{"compound": "chalcopyrite CuInS₂", "system": "(001) biaxial strain, ε = -1.5%", "method": "GGA-PBEsol", "volume per atom [Å3/atom]": 20.5, "lab value": "unstrained CuInS2 (I-42d): volume = 21.22 Å³/atom (diffraction)"}
{"compound": "BaCaW₂O₈", "space_group": "I-4, No. 82", "method": "vdW-DF3-opt2", "volume per atom [Å3/atom]": 14.9}
{"compound": "half-Heusler NbIrSn", "system": "(001) biaxial strain, ε = +0.8%", "method": "optB86b-vdW", "volume per atom [Å3/atom]": 20.0}
{"compound": "MgAgCl₃", "space_group": "R-3, No. 148", "system": "(0001) biaxial strain, ε = +3%", "method": "PET-OMAD-S+D3(BJ) (machine-learned potential)", "volume per atom [Å3/atom]": 20.9}
{"compound": "Zr₂Ag₃", "space_group": "P4/nmm, No. 129", "system": "(100) biaxial strain, ε = +1%", "method": "PET-MAD-S 1.6 (machine-learned potential)", "volume per atom [Å3/atom]": 19.4}
{"compound": "AlB", "space_group": "R-3m, No. 166", "method": "GGA-PBEsol", "volume per atom [Å3/atom]": 10.6}
{"compound": "hcp Ru", "space_group": "P63/mmc", "system": "+3% uniaxial strain along [11-20]", "method": "GGA-PBEsol", "volume per atom [Å3/atom]": 13.5, "lab value": "unstrained Ru (P63/mmc): volume = 13.55 Å³/atom (diffraction)"}
{"compound": "Cu4Sn", "space_group": "I4/m", "system": "+0.8% biaxial strain in the (001) plane", "method": "r²SCAN", "volume per atom [Å3/atom]": 13.5}
{"compound": "CaHfNb₂B₈", "space_group": "Immm, No. 71", "method": "PET-OMat-S (machine-learned potential)", "volume per atom [Å3/atom]": 10.0}
{"compound": "In3BN2P2", "space_group": "P-4m2", "system": "+1.5% biaxial strain in the (001) plane", "method": "r²SCAN", "volume per atom [Å3/atom]": 17.0}
{"compound": "Mg₂Zn₂S₃Te", "space_group": "R3m, No. 160", "method": "HSE", "volume per atom [Å3/atom]": 23.6}
{"compound": "Ru₂CuAl", "space_group": "P4mm, No. 99", "method": "HISS", "volume per atom [Å3/atom]": 12.7}
{"compound": "MgGa₂SeSTe₂", "space_group": "P1, No. 1", "method": "BEEF-vdW", "volume per atom [Å3/atom]": 29.3}
{"compound": "LaScNi₂Sn₂", "space_group": "P-3m1, No. 164", "method": "PET-OMAD-S (machine-learned potential)", "volume per atom [Å3/atom]": 20.3}
{"compound": "Pt3S4O2", "space_group": "R3", "method": "r²SCAN+D3(BJ)", "volume per atom [Å3/atom]": 16.0}
{"compound": "Be2PN3", "space_group": "Cmc21", "system": "at 5 GPa", "method": "GGA-PBEsol", "volume per atom [Å3/atom]": 7.6}
{"compound": "NaLiIn₂O₄", "space_group": "I-4, No. 82", "method": "SCAN+rVV10", "volume per atom [Å3/atom]": 14.1}
{"compound": "MgHgZnS₃", "space_group": "P3m1, No. 156", "method": "DFT-LDA", "volume per atom [Å3/atom]": 21.6}
{"compound": "Zr₄RuRh", "space_group": "P4/mmm, No. 123", "method": "WC", "volume per atom [Å3/atom]": 18.7}
{"compound": "MgTe", "space_group": "P4₂/mnm, No. 136", "system": "at 1 GPa", "method": "SCAN+rVV10", "volume per atom [Å3/atom]": 33.8, "lab value": "MgTe (P63mc) at ambient pressure: volume = 33.00 Å³/atom (diffraction)"}
{"compound": "CaMgVI₆", "space_group": "P312, No. 149", "system": "(0001) biaxial strain, ε = +1%", "method": "rVV10", "volume per atom [Å3/atom]": 36.2}
{"compound": "Cd₂HgS₂Te", "space_group": "P3m1, No. 156", "method": "r²SCAN", "volume per atom [Å3/atom]": 28.6}
{"compound": "Hg₂Zn₂STe₃", "space_group": "Pm, No. 6", "method": "optB86b-vdW", "volume per atom [Å3/atom]": 29.7}
{"compound": "MnCr₂SnO₆", "space_group": "R3, No. 146", "method": "GGA-PBEsol", "volume per atom [Å3/atom]": 10.5}
{"compound": "Ta₂GaC", "space_group": "R-3m, No. 166", "method": "HSE", "volume per atom [Å3/atom]": 14.4}
{"compound": "FrTl₂NbS₄", "space_group": "I-42m, No. 121", "method": "PET-MAD-S 1.6+D3(BJ) (machine-learned potential)", "volume per atom [Å3/atom]": 31.4}
{"compound": "PdNiCu₄", "space_group": "P4/mmm, No. 123", "method": "DFT-LDA", "volume per atom [Å3/atom]": 11.4}
{"compound": "Zr₂Ta₂C₃Si", "space_group": "Imm2, No. 44", "method": "PET-MAD-S 1.6 (machine-learned potential)", "volume per atom [Å3/atom]": 13.5}
{"compound": "Cu₂AlBSe₄", "space_group": "I-4, No. 82", "system": "+1.5% strain applied along the [001] axis", "method": "vdW-DF3-opt1", "volume per atom [Å3/atom]": 19.1}
{"compound": "Co3Ag2Ni", "space_group": "C2/m", "method": "PET-OMat-S (machine-learned potential)", "volume per atom [Å3/atom]": 13.2}
{"compound": "CdIn₂GeSbAs₃", "space_group": "Cm, No. 8", "system": "+1.5% strain applied along the [010] axis", "method": "r²SCAN", "volume per atom [Å3/atom]": 28.6}
{"compound": "magnetite (Fe3O4)", "space_group": "Fd-3m", "system": "-3% uniaxial strain along [001]", "method": "SevenNet-0 (machine-learned potential)", "volume per atom [Å3/atom]": 11.1, "lab value": "unstrained Fe3O4 (Fd-3m): volume = 10.56 Å³/atom (diffraction)"}